DFT results

tetragonal Ir3P2 (#115) / hybrid DFT (HSE06) / average DOS within approximately ±0.2 eV of the Fermi level: 0.472 states/eV per atom
ThSi2-type yttrium disilicide, +3.6% biaxial strain in the (001) plane, other dimensions held / r²SCAN+D3(BJ) / average DOS within approximately ±0.2 eV of the Fermi level: 0.443 states/eV per atom / strain-induced change in total energy: 28.04 meV/atom / average in-plane normal stress (+ tensile, − compressive): 5.832 GPa
tetragonal Zr8Cr (#139) / DFT (PBEsol) / average DOS within approximately ±0.2 eV of the Fermi level: 1.484 states/eV per atom
cubic titanium trialuminide, +1.5% biaxial strain in the (001) plane, other dimensions held / DFT-LDA / average DOS within approximately ±0.2 eV of the Fermi level: 0.613 states/eV per atom / Fermi velocity averaged over the Fermi surface: 5.085 10⁵ m/s
tetragonal Ir2NiSn (#123), on the lattice of Co2NiSn / PBEsol+SOC / average DOS within approximately ±0.2 eV of the Fermi level: 0.709 states/eV per atom / max. atomic spin moment ms: 0.000 Bohr magnetons
cubic tungsten (#227), +2.25% biaxial strain in the (001) plane, other dimensions held / DFT (r2SCAN) / average DOS within approximately ±0.2 eV of the Fermi level: 1.405 states/eV per atom / strain-induced change in total energy: 29.63 meV/atom / average in-plane normal stress (+ tensile, − compressive): 12.16 GPa
rhombohedral TiTa5Ge3 (#146), -0.8% biaxial strain in the (0001) plane / r²SCAN+SOC / average DOS within approximately ±0.2 eV of the Fermi level: 0.419 states/eV per atom
tetragonal Pd5Cu4 (#139) / DFT (PBEsol) / average DOS within approximately ±0.2 eV of the Fermi level: 0.796 states/eV per atom / G_Hill: 55.83 GPa / VRH Young's modulus: 152.4 GPa / stiffness matrix element C11: 281.8 GPa / stiffness matrix element C12: 115.1 GPa / stiffness matrix element C13: 170.0 GPa
tetragonal Ti2TaMoRh2 (#99) / DFT (PBEsol) / average DOS within approximately ±0.2 eV of the Fermi level: 0.981 states/eV per atom
monoclinic TiSnS2Se2 (#8), -1.6% uniaxial strain along [010] / rVV10 / average DOS within approximately ±0.2 eV of the Fermi level: 0.210 states/eV per atom / strain-induced change in total energy: 1.796 meV/atom / uniaxial stress (tension positive): -1.560 GPa
tetragonal CuHfN2 (#141) / DFT (r2SCAN) / average DOS within approximately ±0.2 eV of the Fermi level: 0.309 states/eV per atom
Nb2AlC MAX phase (#194), +3.6% uniaxial strain along [11-20], other dimensions held / MS-PBEl / average DOS within approximately ±0.2 eV of the Fermi level: 0.403 states/eV per atom
rutile-type iridium oxide / v2-sregTM / average DOS within approximately ±0.2 eV of the Fermi level: 0.486 states/eV per atom
tetragonal WCo2Zn (#123) / HSE12 / average DOS within approximately ±0.2 eV of the Fermi level: 0.404 states/eV per atom / Fermi velocity averaged over the Fermi surface: 7.050 10⁵ m/s / G_Hill: 127.3 GPa / VRH Young's modulus: 323.0 GPa / stiffness matrix element C11: 442.4 GPa / stiffness matrix element C12: 122.6 GPa
hcp Ru (P63/mmc) / DFT (PBEsol) / average DOS within approximately ±0.2 eV of the Fermi level: 0.789 states/eV per atom / G_Hill: 216.0 GPa / VRH Young's modulus: 537.5 GPa / structural energy difference ΔE relative to the fcc phase: -114.8 meV/atom / Poisson's ratio (Voigt–Reuss–Hill average): 0.244 / polycrystalline longitudinal elastic wave velocity vl: 7.117 km s⁻¹ [expt.: shear modulus 170 GPa (hexagonal, 293 K), Young's modulus 414 GPa (annealed), Poisson's ratio 0.25 (hcp, 298 K, annealed), longitudinal speed of sound 6530 m/s]
hexagonal NbZrN2 (#187), on the lattice of HfZrN2 / DFT (r2SCAN) / average DOS within approximately ±0.2 eV of the Fermi level: 0.491 states/eV per atom
monoclinic Ir2Pt2Cu3 (#12) / DFT (PBEsol) / average DOS within approximately ±0.2 eV of the Fermi level: 0.934 states/eV per atom / G_Hill: 90.71 GPa / VRH Young's modulus: 242.2 GPa / Poisson's ratio (Voigt–Reuss–Hill average): 0.335 / polycrystalline longitudinal elastic wave velocity vl: 4.621 km s⁻¹ / transverse elastic wave velocity in the polycrystal: 2.302 km s⁻¹
tetragonal NaMnAs (#129) / DFT-LDA (remark: not the ground state) / average DOS within approximately ±0.2 eV of the Fermi level: 0.601 states/eV per atom / degree of spin polarisation around EF: 3.32 % / max. atomic spin moment ms: 1.740 Bohr magnetons [expt.: ordered moment 4.01 μB (for Mn, at 14 K, by neutron diffraction)]
Li7Cu (Fmmm) / r²SCAN+rVV10 / average DOS within approximately ±0.2 eV of the Fermi level: 0.410 states/eV per atom
orthorhombic Ag7Ga (#69) / TPSS / average DOS within approximately ±0.2 eV of the Fermi level: 0.281 states/eV per atom
tetragonal BaPd2Sb2 (#139), +1.2% uniaxial strain along [100] / DFT-LDA / average DOS within approximately ±0.2 eV of the Fermi level: 0.398 states/eV per atom / strain-induced change in total energy: 1.131 meV/atom / uniaxial stress (tension positive): 1.236 GPa
theta-tantalum nitride, -2.4% biaxial strain in the (10-10) plane / HSE03 / average DOS within approximately ±0.2 eV of the Fermi level: 0.015 states/eV per atom / strain-induced change in total energy: 35.19 meV/atom / average in-plane normal stress (+ tensile, − compressive): -22.96 GPa
orthorhombic Y4AgAuZn2 (#25) / DFT (r2SCAN) / average DOS within approximately ±0.2 eV of the Fermi level: 0.632 states/eV per atom
monoclinic Ba3Ag2Bi4 (#12), on the lattice of Ba3Ag2Sb4 / DFT (PBEsol) (remark: doubtful: a control may not isolate what it is meant to, or may not be quite as described) / average DOS within approximately ±0.2 eV of the Fermi level: 0.231 states/eV per atom